Simulation summary

formula  space group  case  method  result  experimental value
Ni2Y  Fd-3m  -  r2SCAN  formation energy -0.4 eV/atom  -
ZnCu2GeTe2S2  Fmm2  -  HSE06+D3  average volume per atom 22 Å³/atom  -
Bi3Nb12WO36  P1  -  r2SCAN  average volume per atom 13 Å³/atom  -
MgSb2Te4  R-3m  -  HSE06 with spin-orbit coupling  HSE06 direct–fundamental gap difference including SOC 0.00 eV; HSE06 energy gap without minus with spin-orbit interaction 0.31 eV  -
InSc2Te4  Cmcm  -  r2SCAN+rVV10  formation energy -1.1 eV/atom  -
Pb3Na2S4  R-3m  (0001) slab  r2SCAN+rVV10  IE (semilocal DFT) 2.74 eV; electron affinity (semilocal DFT) 1.53 eV  -
ZrGeTe  P4/nmm  -  r2SCAN+rVV10  weighted surface energy of the Wulff shape 0.55 J m-2; dominant facet family's share of the equilibrium crystal shape (ECS) area 68 %; particle flatness (Wulff model) 4.72; elongation of the crystal's equilibrium form 1; Wulff shape sphericity Ψ 0.64; formation energy E_f of 5 nm NPs -0.771 eV/atom  -
beta-Si3N4  P63/m  substitutional Al impurity at the Si site (AlSi)  the study of a defect in DD-RSH-CAM (with r2SCAN's lattice and size correction)  donor level below the CBM (DD-RSH-CAM) 6.64 eV; EA − E_VBM of the defect (DD-RSH-CAM) 1.41 eV; deepest defect level from the nearest band edge (DD-RSH-CAM) 1.41 eV  -
orthorhombic perovskite HfSrO3  Pnma  -  HSE06  theoretical min. direct gap 5.86 eV  HfSrO3 (Pnma): band gap = 6.1 eV (film, spectroscopic ellipsometry)
SnCd23Mg8Se32  P-42m  -  HSEsol  theoretical fundamental gap including spin–orbit effects 0.92 eV; ρ_calc 5.09 g/cm3; energy relative to competing phases 26 meV atom⁻¹  -
Rb2Te2  Pbam  -  r2SCAN+rVV10  total magnetic moment per atom 0.0 μB per atom  -
Nd3AgSiS7  P63  (10-11) surface  r2SCAN+rVV10  E_surf 0.9 J m-2  -
3C-SiC  F-43m  Ir on Si's site  the study of a defect (r2SCAN, against HSE06's band edges)  defect formation energy at mid-gap under the most favorable growth conditions 4.19 eV  -
Sn15GaCu48  Fmm2  -  r2SCAN  total magnetic moment per atom 0.0 μB per atom  -
Sc2Ge3  Immm  -  r2SCAN  theoretical band-gap energy 0.0 eV  -
MoAl5  P6322  interstitial H  r2SCAN  Eb of one added H atom -0.60 eV; volume occupied by a single inserted H atom 2.9 Å³; change in total magnetic moment of the cell on adding one H atom 0.00 μB  -
Zr2Th2N3  C2/m  -  r2SCAN  compression modulus 167 GPa  -
TmPd2Si  Pnma  -  r2SCAN  average volume per atom 17 Å³/atom  -
WTi2Si2  P4/mbm  (111) slab  r2SCAN  work function Φ 4.4 eV  -
Zr2TiN2  C2/m  -  HSE06  theoretical band-gap energy 0.0 eV  -
Ir5Y2B4  Fmmm  (133) slab  PBEsol  E_surf 2.3 J m-2  -
BaZrF6  P21/c  -  r2SCAN+rVV10  total magnetic moment per atom 0.0 μB per atom  -
Zr5Sb3N  P63/mcm  -  r2SCAN  shear modulus 66 GPa; E-modulus 169 GPa  -
Ag2HgGeTe2Se2  C2  Ag on Hg's site  the study of a defect in DD-RSH-CAM (with r2SCAN+rVV10's lattice and size correction)  EA − E_VBM of the defect (DD-RSH-CAM) 0.05 eV; deepest defect level from the nearest band edge (DD-RSH-CAM) 0.05 eV  -